We ran optB88-vdW on CsIn5Bi2 in P3m1 and found that its theoretical E_gap is 0.00 eV.

When NiAs-type aluminum arsenide (-2.4% biaxial strain parallel to (0001)) is calculated with HSE06, the theoretical E_gap is 0.00 eV. When unstrained AlAs (F-43m) is measured, the band gap is 2.16 eV.

We ran r2SCAN on Ti2VWN2 in P4mm (lattice fixed to that of Ti2TaWN2) and found that its theoretical E_gap is 0.00 eV.

We ran PBEsol+DMFT on TaRhP in P-62m and found that its theoretical E_gap is 0.00 eV. Experiment gives TaRhP (C37 (Co2Si type), Pnma) a band gap of 0 eV (a metal, no gap).

We ran r2SCAN+rVV10 on GaPbIO6 in P312 and found that its theoretical E_gap is 2.25 eV.

We ran r2SCAN on YTiNb2Ge2 in P4mm and found that its theoretical E_gap is 0.00 eV.

We ran HSE06 on Ti2TaCd in Fm-3m and found that its theoretical E_gap is 0.00 eV.

We ran evGW0@r2SCAN on ordered Sn0.25Si0.75 in Pmmn (-0.75% biaxial strain parallel to (010)) and found that its theoretical E_gap is 0.80 eV.